DFT results

Calculations on Pb2TeS (P4/mmm, tetragonal) with PET-OMAD-S (machine-learned potential) yield a mean atomic volume of 30.0 A^3/atom.
With PBEsol, we obtain for Na2Sr2CS (P-6, hexagonal) a mean atomic volume of 21.5 A^3/atom.
Calculations on TiCu3O4 (P2/m, monoclinic) (external pressure of 1.5 GPa) with PBEsol yield a mean atomic volume of 11.1 A^3/atom.
With PBEsol, we obtain for AuCuSn2 (P-6m2, hexagonal) (-1% uniaxial deformation along [1-100]) a mean atomic volume of 20.3 A^3/atom.
Calculations on ZrS2 (P-3m1, trigonal) with PBE+D3(BJ) yield a mean atomic volume of 21.8 A^3/atom.
Calculations on In2GaSb3 (Imm2, orthorhombic) (-0.8% uniaxial deformation along [010]) with PBE yield a mean atomic volume of 34.6 A^3/atom.
Calculations on Fe3In (Pm-3m, cubic) with PET-OMat-S (machine-learned potential) yield a mean atomic volume of 13.8 A^3/atom.
With SevenNet-l3i5 (machine-learned potential), we obtain for Sr2ZrSnO6 (Pmna, orthorhombic) a mean atomic volume of 14.1 A^3/atom.
With r2SCAN, we obtain for LaYO3 (P3m1, trigonal) (biaxially strained by -1.5% in the (10-10) plane) a mean atomic volume of 14.8 A^3/atom.
Calculations on WMoAl10 (P312, trigonal) (biaxially strained by +1% in the (0001) plane) with PBE yield a mean atomic volume of 15.7 A^3/atom.
Calculations on PbAsO3 (Fm-3m, cubic) with PBEsol yield a mean atomic volume of 12.4 A^3/atom.
Calculations on Au4V2O7 (P-3m1, trigonal) with PET-MAD-S 1.6 (machine-learned potential) yield a mean atomic volume of 13.4 A^3/atom.
Calculations on RuCuAg (I4mm, tetragonal) with PET-OMat-S (machine-learned potential) yield a mean atomic volume of 14.5 A^3/atom.
Calculations on Pb2TiSnO6 (P4/mmm, tetragonal) (P4/mmm ordered phase, 33% dissimilar pairs) with PBEsol yield a mean atomic volume of 12.8 A^3/atom.
With PBEsol, we obtain for SnO2 (P3_221, trigonal) a mean atomic volume of 16.4 A^3/atom. Measurements on SnO2 (P42/mnm) find a volume of 11.91 Å³/atom (diffraction).
With PBEsol+D3, we obtain for RbMg2AsSe (I-4m2, tetragonal) (biaxially strained by -1% in the (001) plane) a mean atomic volume of 31.2 A^3/atom.